How well do first-principles methods describe V5S4 (I4/m)?

Volume: calculated: PET-OMAD-S (machine-learned potential) 13.59 Å³/atom; PET-OMat-S (machine-learned potential) 14.16 Å³/atom; GGA-PBE 14.15 Å³/atom; vdW-DF3-opt1 13.75 Å³/atom; r2SCAN+rVV10 13.9 Å³/atom; LDA 13.24 Å³/atom; r2SCAN+D3(BJ)-ATM 13.84 Å³/atom; HSE 13.65 Å³/atom; PET-MAD-S 1.6 (machine-learned potential) 14.05 Å³/atom; r²SCAN 14.05 Å³/atom; GGA-PBEsol 13.58 Å³/atom; MACE-MPA-0 (machine-learned potential) 14.06 Å³/atom | measured: 14.47 Å³/atom (diffraction)
Lattice constant a: calculated: GGA-PBEsol 8.857 Å; r²SCAN 8.93 Å | measured: 8.988 Å (diffraction)
Lattice constant c: calculated: GGA-PBEsol 3.116 Å; r²SCAN 3.168 Å | measured: 3.224 Å (diffraction)